When a (112̄0) slab of CaZnSi (No. 194) (10.4 Å film) is calculated with r²SCAN, the ionization energy is 4.0 eV.
When the (10-10) surface of CaAu2In (P63/mmc) (4.1 Å film) is calculated with HSE, the electronic DOS in a window of about ±0.2 eV centered on the Fermi energy is 0.307 states/eV per atom.
When Zr₃N₂ (No. 167) is calculated with PET-MAD-S 1.6 (machine-learned potential), the mean atomic volume is 14 Å^3/atom.
When Ir substituting for Si in reidite (ZrSiO4) (I41/a) (25% Ir) is calculated with DD-r2SCANH, the calculated ε(lowest unoccupied) − ε(highest occupied) is 2.546 eV, the total magnetic moment per cell is 1 μB and the maximum site-projected spin moment is 0.713 μB.
We ran r²SCAN on a neutral Hᵢ center in FeBiO₄ (No. 65) (24-atom cell) and found that its electronic DOS in a window of about ±0.4 eV centered on the Fermi energy is 0.099 states/eV per atom, its spin polarization around the Fermi energy is -66.60 %, its total magnetic moment per cell is 19.2 μB and its maximum site-projected spin moment is 4.024 μB.
When RhCu (No. 141) is calculated with mBEEF, the calculated band-gap energy is 0.0 eV.
When fergusonite lanthanum niobate is calculated with r²SCAN, the mean atomic volume is 14 Å^3/atom. In the lab, it shows a volume of 13.95 Å³/atom (diffraction).
When Sc₆Au₅Ga (No. 65) is calculated with optB88-vdW, the electronic DOS in a window of about ±0.4 eV centered on the Fermi energy is 0.779 states/eV per atom.
We ran DFT-LDA on S substituting for As in Ga6P4AsSb (Pm) (1 in 4) (remark: doubtful: it includes the strain energy of another functional's geometry) and found that its substitutional energy is -0.1 eV.
When a neutral V(O) center (site 6 of 8) in Al₂TaNbO₈ (No. 8) (36-atom cell, from the pure elements) is calculated with r2SCAN+rVV10 (remark: doubtful: it includes the strain energy of another functional's geometry), the formation enthalpy is 6.8 eV.
When a sheet of HfZrTaS₆ (No. 149) (2 layers) is calculated with TM, the electronic DOS in a window of about ±0.2 eV centered on the Fermi energy is 0.416 states/eV per atom.
When a Ge(B) center (site 2 of 2) in Ca₄LuB₃O₁₀ (No. 8) (1 in 6) is calculated with TM, the total magnetic moment per cell is 1 μB and the maximum site-projected spin moment is 0.294 μB.
When a (1 1 0) slab of CaLaYAg (No. 99) (10.2 Å film) is calculated with GGA-PBEsol, the surface formation energy is 0.8 J/m^2.
We ran r²SCAN on a neutral Hᵢ center in TaW₃N₄ (No. 25) (32-atom cell) and found that its electronic DOS in a window of about ±0.4 eV centered on the Fermi energy is 0.393 states/eV per atom.
When an In(Pt) center in Pt₂CuAl (No. 123) (1 in 16) is calculated with HSE, the substitutional energy is 1.7 eV.
We ran r²SCAN on Zn₃Al₂Si₃N₈ (No. 6) and found that its length of lattice vector a is 5.444 Å, its lattice parameter b is 3.062 Å, its c-axis lattice parameter is 10.20 Å and its β angle of the conventional unit cell is 90.56 °.